* Li2Ga2S3Se in C2: HISS transverse speed of sound in a polycrystal 2.727 km/s, elastic Debye temperature 330.7 K
* tetragonal LaPdMnGe2 in I-4m2, No. 119, at 20 GPa: PBEsol lattice constant a 4.033 Å, lattice constant c 9.996 Å, density 9.100 g/cm³, mean distance to the nearest neighbour 2.534 Å, shortest distance from La to its first shell of neighbours 3.092 Å, longest distance from La to its first shell of neighbours 3.211 Å
* tetragonal ScGaAl2N4 in P-42m, No. 111: PBEsol elastic Debye temperature 643.9 K
* trigonal MoVS2Se2 in P3m1, No. 156, at 2 GPa: r2SCAN+D3(BJ) lattice constant a 3.219 Å, lattice constant c 12.17 Å, density 5.610 g/cm³, mean distance to the nearest neighbour 2.411 Å, shortest distance from Se to its first shell of neighbours 2.474 Å, longest distance from Se to its first shell of neighbours 2.513 Å
* rhombohedral Pb3Cd2S5 in R-3m, No. 166: rMS-RPBEl (remark: doubtful) electron effective mass 0.23 m_e
* cubic magnesium orthogermanate in Fd-3m, No. 227, +2% biaxial strain in the (001) plane: PET-OMat-S (machine-learned potential) energy relative to the unstrained cell 6.765 meV/atom, mean in-plane stress, positive in tension 5.057 GPa
* LiLaTiO4 in P4/nmm: PBEsol lowest optical phonon at the zone centre (negative if imaginary) 75.37 cm⁻¹, mean lattice thermal conductivity at 300 K 5.554 W/(m K), lattice thermal conductivity across the c axis at 300 K 6.277 W/(m K), lattice thermal conductivity along the c axis at 300 K 4.106 W/(m K), mean lattice thermal conductivity at 300 K with a single isotope of each element 5.589 W/(m K)
* magnesium metasilicate post-perovskite in Cmcm, No. 63: PBEsol lattice constant a 2.693 Å, lattice constant b 9.107 Å, lattice constant c 6.666 Å, density 4.078 g/cm³, mean distance to the nearest neighbour 1.849 Å, mean distance from Si to its 6 nearest neighbours 1.807 Å [measured: MgSiO3 (enstatite, Pbca): density 3.19 g/cm³ (initial density before shock)]
* monoclinic Ra4S3O in C2/m, No. 12: r2SCAN computed band gap 2.46 eV
* orthorhombic Zr2Ni2Sn in Cmmm, No. 65, +1.5% biaxial strain in the (010) plane, other dimensions held: SevenNet-l3i5 (machine-learned potential) energy relative to the unstrained cell 4.880 meV/atom, mean in-plane stress, positive in tension 2.866 GPa
* rhombohedral cadmium thioaluminate in R-3m, No. 166, on the lattice of MgAl2S4: r2SCAN+D3(BJ) (remark: without LO-TO splitting) highest zone-center phonon 606 cm-1 [measured: unstrained CdAl2S4 (I-4): highest zone-centre phonon 449 cm⁻¹ (single crystal, Raman scattering)]
* tetragonal LaAu2Zn2B in P4/mmm, No. 123: LAK computed band gap 0.00 eV
* hexagonal WCu in P6_3/mmc, No. 194, on the lattice of NbCu: r2SCAN resistivity times mean free path, ρλ (in the basal plane) 8.786 10⁻¹⁶ Ω m², resistivity times mean free path, ρλ (along c) 7.828 10⁻¹⁶ Ω m²
* orthorhombic Ga3AlP3N in Pmm2, No. 25: HSE06 computed smallest direct gap 0.773 eV
* Zn2Ga3InO8 in R-3m: SevenNet-0 (machine-learned potential) elastic constant C44 52.54 GPa, Poisson's ratio (Hill average) 0.333, longitudinal speed of sound in a polycrystal 6.284 km/s, transverse speed of sound in a polycrystal 3.143 km/s, elastic Debye temperature 465.9 K
* trigonal Zr2SnS2Se4 in P3m1, No. 156: rVV10 elastic constant C33 40.28 GPa, elastic constant C44 9.60 GPa, Poisson's ratio (Hill average) 0.257